{"formula": "ZrCo2P2", "sg": "I4/mmm", "xc": "HSE12", "remark": "without LO-TO splitting", "highest optical phonon frequency at Γ [cm^-1]": 491}
{"formula": "AgHg₂BS₄", "sg": "Pmn2₁, orthorhombic", "xc": "B3PW91", "calculated bandgap [eV]": 2.01}
{"formula": "FrTl₂NbSe₂S₂", "sg": "Fmm2, orthorhombic", "xc": "HSE06", "calculated bandgap [eV]": 2.53}
{"formula": "alpha-quartz silica", "sg": "P3₂21, trigonal", "case": "at 12 GPa", "xc": "DD-RSH-CAM", "calculated minimum direct energy gap [eV]": 11.48, "observed": "SiO2 (P42/mnm) at ambient pressure: optical gap 8.75 eV (single crystal, 290 K, optical absorption threshold)"}
{"formula": "AlPOTe₂Se", "sg": "P1, triclinic", "xc": "r²SCAN+D3(BJ)", "calculated bandgap [eV]": 1.12}
{"formula": "fluorite-type cobalt disilicide", "sg": "Fm3̄m, cubic", "xc": "PBEsol", "electron-phonon coupling constant λ": 0.380, "mean free path le of conduction electrons at 300 K [nm]": 10.83}
{"formula": "beryllium copper tin telluride BeCu₂SnTe₄", "sg": "I4̄, tetragonal", "case": "-1.6% uniaxial strain along [100]", "xc": "MACE-MPA-0 (machine-learned potential)", "V/N [Å3/atom]": 27.7}
{"formula": "NaTbO2", "sg": "I41/amd", "case": "-1% biaxial strain in the (001) plane", "xc": "HSE06", "calculated bandgap [eV]": 4.46}
{"formula": "platinum nickel selenide PtNi₃Se₆", "sg": "R3, rhombohedral", "xc": "PBEsol", "V/N [Å3/atom]": 17.6}
{"formula": "Ca-Nb-Ru compound CaNb₂Ru₃", "sg": "P4/mmm, tetragonal", "xc": "PET-OMat-S (machine-learned potential)", "minimum optical phonon frequency ω_min at the Γ point (imaginary modes negative) [cm^-1]": 75.36}
{"formula": "CuAu-type InGaP₂", "case": "+1% uniaxial strain along [001], other dimensions held", "xc": "LDA", "calculated bandgap [eV]": 0.64, "observed": "unstrained Ga0.5In0.5P (alloy, F-43m): band gap 1.9 eV (298 K, direct, disordered, lattice-matched to GaAs, spectroscopic ellipsometry)"}
{"formula": "Ga₃AlAsSb₂P", "sg": "Pm, monoclinic", "xc": "LDA", "minimum optical phonon frequency ω_min at the Γ point (imaginary modes negative) [cm^-1]": 50.30}